Computed values

monoclinic MoSeTe [Pm] (under biaxial strain of -0.8% in the (001) plane) was studied in vdW-DF-C09 (remark: doubtful), where its mean electron effective mass equals 0.55 electron masses.
cubic Ti₃LaB [Pm-3m] was studied in MACE-MPA-0 (machine-learned potential), where its lowest optical phonon at the zone centre (negative if imaginary) equals -102.5 cm⁻¹.
monoclinic Ir₂PtCuAl₄ [Pm] (+1% strain applied along the [100] axis) was studied in PBE, where its calculated band gap equals 0.0 eV.
Within PBE, zinc-blende SiC (remark: doubtful: it includes the strain energy of another functional's geometry) is found to have an energy relative to the R3m structure of 0.58 meV/atom.
CaFeSi₂O₆ hedenbergite ((001)-layered antiferromagnetic order) was studied in PBEsol, where its calculated smallest direct gap equals 0.208 eV.
Co4N [P-43m] was studied in PBE, where its density of states within about 0.2 eV of the Fermi level equals 1.082 states/eV per atom, its spin polarisation near the Fermi level equals -32.66 % and its largest spin moment on one atom equals 0.958 μB. In experiments on Co4N (Pm-3m), the ordered moment is 1.48 μB (film, for Co, 300 K, XMCD).
orthorhombic TaNbCN [Amm2] (initial symmetry Pm) was studied in r2SCAN, where its density of states within about 0.4 eV of the Fermi level equals 0.398 states/eV per atom.
rhombohedral Ga₂TeSe [R3m] was studied in PET-OMat-S+D3(BJ) (machine-learned potential), where its volume equals 27 Å³ per atom.
Within PBEsol, Li7SbO6 [R3] (+2.4% shear strain between [1-100] and [11-20]) is found to have an energy relative to the unstrained cell of 0.826 meV/atom and a shear stress of 1.209 GPa.
trigonal InAlPAs [P3m1] (at the lattice parameters of InGaPAs) was studied in PET-MAD-S 1.6 (machine-learned potential) (remark: without LO-TO splitting), where its highest zone-center phonon frequency equals 403 cm⁻¹.
Within optB88-vdW, antifluorite Mg2Ge [Fm-3m] is found to have a Poisson's ratio (Hill average) of 0.164, a longitudinal speed of sound in a polycrystal of 6.010 km/s, a transverse speed of sound in a polycrystal of 3.810 km/s and an elastic Debye temperature of 444.7 K. When it is measured, the Debye temperature is 488 K.
Sn2P [I41/amd] was studied in PBE+D3(BJ), where its density of states within about 0.2 eV of the Fermi level equals 0.367 states/eV per atom, its shear modulus (Hill average) equals 29.50 GPa, its Young's modulus (Hill average) equals 76.49 GPa, its elastic constant C11 equals 133.7 GPa, its elastic constant C12 equals 16.75 GPa and its elastic constant C13 equals 37.99 GPa.
orthorhombic PbZrO₃ [Amm2] (P = 6 GPa) was studied in PET-OMat-S (machine-learned potential), where its volume equals 14 Å³ per atom. When PbZrO3 (Amm2) at ambient pressure is measured, the volume is 14.36 Å³/atom (diffraction).
HfZrTiN3 [P3m1] (+3% biaxial strain in the (0001) plane) was studied in PBEsol, where its volume equals 11 Å³ per atom.
Ge3Si3N8 [C2] was studied in PBEsol (remark: doubtful), where its hole mass (harmonic mean over directions) equals 1.366 m_e.
orthorhombic NiSi [Pnma] ((001) in-plane biaxial strain of -3%, no out-of-plane cell relaxation) was studied in PBE (remark: doubtful), where its energy relative to the unstrained cell equals 30.77 meV/atom.
tetragonal HfTiN₂ [P4/mmm] (under biaxial strain of -0.5% in the (100) plane) was studied in PBE, where its density of states within about 0.2 eV of the Fermi level equals 0.395 states/eV per atom and its mean Fermi velocity equals 7.612 10⁵ m/s.
cubic Hf₄Co₇Ge₆ [Im-3m] (under biaxial strain of -0.75% in the (110) plane) was studied in PET-OMat-S (machine-learned potential), where its volume equals 14 Å³ per atom.
Within HSE06, a 2D slab of VSn₂PtS₈ (ε_biax = -1.6% in plane) is found to have a net magnetic moment of 0.1 μB per atom.
Within PBE0@PBE, MoSn2 [P6222] (remark: doubtful: the step to a band edge, which was taken from another method's bands, may not hold here) is found to have a calculated smallest direct gap of 1.379 eV.
Within PBE, trigonal Ti₃Ta₃C₄Si₂ [P3m1] is found to have a density of states within about 0.4 eV of the Fermi level of 0.371 states/eV per atom.
Within r2SCAN, monoclinic ScAlO₃ [C2/m] is found to have a mean electron effective mass of 1.38 electron masses.
Within PBEsol, CdInGaO4 [R3m] is found to have a volume of 13 Å³ per atom.
Within PBE, rhombohedral TmTbFe₁₇ [R3m] is found to have a formation energy of 0.0 eV per atom.
Within GLLB-SC, monoclinic Sn₂GeSi₃N₈ [Pm] (under biaxial strain of +1% in the (001) plane) is found to have a mean electron effective mass of 0.34 electron masses.
monoclinic Ta₂NbVO₁₀ [Pm] was studied in r2SCAN (remark: doubtful: it includes the strain energy of another functional's geometry), where its formation energy equals -2.9 eV per atom.
Within Stillinger-Weber (force field), trigonal Cd₂HgS₂Se [P3m1] is found to have a shear modulus (Hill average) of 32.11 GPa, a Young's modulus (Hill average) of 81.45 GPa, an elastic constant C11 of 104.0 GPa, an elastic constant C12 of 36.20 GPa, an elastic constant C13 of 34.40 GPa and an elastic constant C33 of 109.7 GPa.
monoclinic AgBi₂S₃Br [P2₁/m] (-2.4% strain applied along the [100] axis) was studied in HSE06, where its calculated band gap equals 1.3 eV.
A 2D slab of In₃Se₂S (ε_biax = +1.5% in plane) was studied in HSE06@PBE, where its calculated smallest direct gap equals 2.093 eV.
Na2YS2F [Cmmm] (on the lattice of Na2YSe2F) was studied in HSE06@PBE, where its calculated smallest direct gap equals 2.987 eV.
Within LDA, monoclinic GaAl₃N₄ [Cm] ((001) in-plane biaxial strain of -2.25%, no out-of-plane cell relaxation) is found to have a mean electron effective mass of 0.32 electron masses.
Within PBE, a 2D slab of MgSnBr₆ is found to have an ionization potential of 7.3 eV.